CuSi2P3 (space group Imm2) by DFT-HSE06 -> calculated min. direct gap 0.320 eV
Cu3AsSe4 (space group I-42m), +0.8% uniaxial strain along [001] by DFT-HSE06 -> volume 22 A^3/atom
MgSc4C2S (space group P-6m2) by PET-OMat-S (machine-learned potential) (remark: without LO-TO splitting) -> maximum zone-center phonon frequency (no LO-TO splitting) 511 1/cm
AuBiTe2 (space group R-3m), constrained to the InBiTe2 lattice by GAM -> density of states within about 0.2 eV of the Fermi energy 0.471 states/eV per atom, mean magnitude of the group velocity on the Fermi surface 3.682 10⁵ m/s
1T-HfS2 (space group P-3m1) by PET-OMAD-S+D3(BJ) (machine-learned potential) -> direction-averaged lattice contribution to the thermal conductivity at 300 K 12.28 W m⁻¹ K⁻¹, lattice thermal conductivity perpendicular to the c axis at 300 K 16.50 W m⁻¹ K⁻¹, phonon thermal conductivity along the c-axis at 300 K 3.844 W m⁻¹ K⁻¹, κl,avg (300 K, no isotope scattering) 12.39 W m⁻¹ K⁻¹
β-lithium nitride by DFT-HSE06 -> calculated density 1.739 g/cm3, average nearest-neighbor distance 2.037 Å, unit-cell edge length a 3.506 Å, c 6.248 Å, average distance from the N site to its 11 nearest neighbors 2.175 Å; vs expt.: a = 3.552, c = 6.311 Å (powder, 293 K); Li3N (P6/mmm): density 1.3 g/cm³
NbAu3 (space group R-3m) by DFT-PBEsol (remark: doubtful) -> calculated density 16.34 g/cm3
NiPt5Cu4Ga2 (space group C2/m) by DFT-r2SCAN -> lowest zone-center optical phonon frequency (negative if imaginary) 37.45 1/cm
Ag4SrPbO4 (space group C2) by DFT-PBEsol -> total (electronic + ionic) dielectric constant 12
YAgZnAl2 (space group I4mm) by DFT-PBEsol -> lowest zone-center optical phonon frequency (negative if imaginary) 100.5 1/cm
RbTlPdF3Br (space group Pm) by GAM -> highest Γ-point phonon frequency of the simulation cell 437.2 1/cm, enthalpy of mixing ΔH_mix from the Amm2 end members Rb2PdF3Br and Tl2PdF3Br -0.723 meV per atom
InGaAl2P4 (space group P-4m2) by DFT (LDA) -> calculated bandgap 1.5 eV
Pd6CuAu2Zn3 (space group Cmmm), under 10 GPa pressure by LDA (VWN) -> density of states within about 0.4 eV of the Fermi energy 0.284 states/eV per atom
CaSc2SnO6 (space group R3), constrained to the CaY2SnO6 lattice by DD-r2SCANH -> calculated min. direct gap 5.760 eV
SrIrRhB2 (space group I-4m2) by MACE-MPA-0 (machine-learned potential) (remark: without LO-TO splitting) -> maximum zone-center phonon frequency (no LO-TO splitting) 543 1/cm
B-niobium pentoxide (space group C2/c) by DFT-r2SCAN -> volume 12 A^3/atom; vs expt.: volume 11.91 Å³/atom (diffraction)
NbMoRuPt (space group Ama2) by SevenNet-0 (machine-learned potential) -> formation energy per atom -0.3 eV per atom
Ti3Co2Ag3 (space group P-62m), constrained to the Ti3Co2Cu3 lattice by DFT (LDA) -> density of states within about 0.2 eV of the Fermi energy 0.653 states/eV per atom
CdPb3Ga4O10 (space group P1) by DFT-PBEsol -> formation energy per atom -1.5 eV per atom
CsIn2NbTe4 (space group I-42m) by DFT-PBEsol -> Debye temperature derived from elastic moduli 103.4 K
Ta5Cr (space group P4/mmm) by r2SCAN+rVV10 -> density of states within about 0.2 eV of the Fermi energy 1.218 states/eV per atom
ordered Sn0.5Ge0.25Si0.25 (space group Pmm2), +1.5% biaxial strain parallel to (001), zero out-of-plane strain by DFT-PBEsol -> density of states within about 0.2 eV of the Fermi energy 0.077 states/eV per atom, energy relative to the unstrained structure 4.768 meV per atom, average in-plane stress (tensile positive) 1.766 GPa
InGaAlP3 (space group P3m1), +0.5% isotropic strain within the (0001) plane by DD-RSH-CAM -> calculated bandgap 1.9 eV
MgScAu2 (space group Fm-3m) by DFT-PBEsol -> density of states within about 0.2 eV of the Fermi energy 0.507 states/eV per atom, mean magnitude of the group velocity on the Fermi surface 7.412 10⁵ m/s, free-carrier plasma energy averaged over all directions 6.571 eV, orientation-averaged ρλ product 9.121 10⁻¹⁶ Ω m²